Calculated properties

Q: What does HSEsol give for the (10-10) surface of Rb2NaAs [P63/mmc] (9.3 Å film)?
A: The computed minimum direct energy gap is 0.331 eV.

Q: What does OFR2 give for CaCu₂Mg₂ [No. 139]?
A: The density of states within about 0.2 eV of the Fermi energy is 0.469 states/eV per atom.

Task: estimate the AM05 result for the (112̄0) surface plane of CoNi₄Pd [No. 156] (t_film = 6.3 Å).
Answer: electron work function 4.16 eV

Q: What does GGA-PBEsol give for the (010) surface plane of Mn₂O₈WZr [No. 65] (t_film = 7.0 Å) (remark: not the ground state)?
A: The surface energy γ is 0.23 J m⁻².

Task: estimate the HSE06+D3 result for a two-dimensional crystal of AlGaS₃ [No. 36] (1 monolayer).
Answer: computed energy gap 3.98 eV

Task: estimate the HISS result for a S_O center (site 4 of 4) in Ruddlesden–Popper Cr₃O₁₀Sr₄ (S doping level: 10%) (remark: not the ground state).
Answer: cell spin magnetic moment 6 μB and maximum local spin moment 1.815 μB

Q: What does HSE06 hybrid DFT give for HgSeSn [No. 156]?
A: The computed largest spacing between adjacent energy levels near the Fermi level is 0.350 eV and the computed highest occupied to lowest unoccupied eigenvalue gap is 0.350 eV.

Task: estimate the GGA-PBEsol result for vanadium substituting for molybdenum (site 2 of 2) in beta-magnesium molybdate [No. 12] (1 out of 4).
Answer: cell spin magnetic moment 1 μB and maximum local spin moment 0.325 μB

Q: What does MACE-MPA-0 (machine-learned potential) give for the (110) surface plane of FeGa₃Sc₄ [No. 123] (t_film = 9.1 Å)?
A: The surface energy γ is 1.30 J m⁻².

Q: What does r2SCAN meta-GGA give for Ge₄IrPd₂ [No. 2]?
A: The density of states within about 0.4 eV of the Fermi energy is 0.327 states/eV per atom.

Task: estimate the GGA-PBEsol result for a C_N center (next to 2 Ge) in GeN₄Y₂Zn [No. 6] (1 out of 16).
Answer: cell spin magnetic moment 1 μB and maximum local spin moment 0.478 μB

Task: estimate the HISS+SOC result for the (100) surface plane of As₃In₅Sb₂ [No. 12] (t_film = 9.3 Å).
Answer: computed energy gap 0.00 eV
When InAs0.6Sb0.4 (random alloy without CuPt ordering, F-43m) is measured, the band gap is 0.12 eV (film, 13 K, photoluminescence).

Q: What does HSE06 hybrid DFT give for the (100) surface plane of CoFe₂Pt [No. 119] (t_film = 7.2 Å) (remark: doubtful: the cells may be in different spin or electronic states, so their differences needn't come from the stated change)?
A: The net magnetization is 2.20 μB per atom.

Q: What does AM05 give for a Ga_Al⁰ center (site 2 of 2) in AlGaSb₂ [No. 21] (relative to the pure elements, supercell of 24 atoms) (remark: doubtful: it includes the strain energy of another functional's geometry)?
A: The E_f is -0.11 eV.

Q: What does HSE06 hybrid DFT give for the (101) surface plane of CaNi₄Sn₂ [No. 140] (t_film = 10.9 Å)?
A: The density of states within about 0.2 eV of the Fermi energy is 0.402 states/eV per atom.

Q: What does r2SCAN meta-GGA give for a (11-20) film of VGaO2 (about 8 Å thick (on the ordered crystal's own axes), with In for the outermost Ga) (remark: doubtful)?
A: The spin polarisation near the Fermi level is 45.12 % and the maximum local spin moment is 1.553 μB.

Q: What does r2SCAN+SOC give for a Sn_Ga center in AlGa₂Ir₃ [No. 123] (1 out of 8)?
A: The substitution energy E_sub is 1.43 eV.

Task: estimate the r2SCAN meta-GGA result for HfK₂PbSe₄ [No. 10].
Answer: a 7.462 Å, cell parameter along the b axis 4.111 Å and c-axis lattice parameter 7.870 Å

Q: What does r2SCAN+SOC give for Hf5TiN5 [C2/m]?
A: The density of states within about 0.4 eV of the Fermi energy is 0.382 states/eV per atom.

Q: What does HSE06+D3(BJ) give for BiSb7O4S8 [I4mm]?
A: The median ħω of optical transitions is 2.202 eV.

Q: What does optPBE-vdW give for a Hᵢ⁰ center in Ba₆GaSb₂ [No. 157] (relative to the pure elements, supercell of 27 atoms) (remark: doubtful: it includes the strain energy of another functional's geometry)?
A: The E_f is -0.88 eV.

Task: estimate the vdW-DF result for the (001) surface of Au8InSn2 [C2/m] (12.9 Å film) (remark: doubtful: it includes the strain energy of another functional's geometry).
Answer: surface energy γ 0.52 J m⁻²

Task: estimate the r2SCAN+rVV10 result for a two-dimensional crystal of Cr₃Te₈Ti [No. 166] (2-layer) (remark: doubtful).
Answer: cleavage energy Ecl 0.35 J m⁻²

Q: What does DFT-LDA give for a Sb_Sn center (site 2 of 2) in BiO₆Sn₂Ta [No. 146] (1 out of 8) (remark: doubtful: it includes the strain energy of another functional's geometry)?
A: The substitution energy E_sub is 1.62 eV.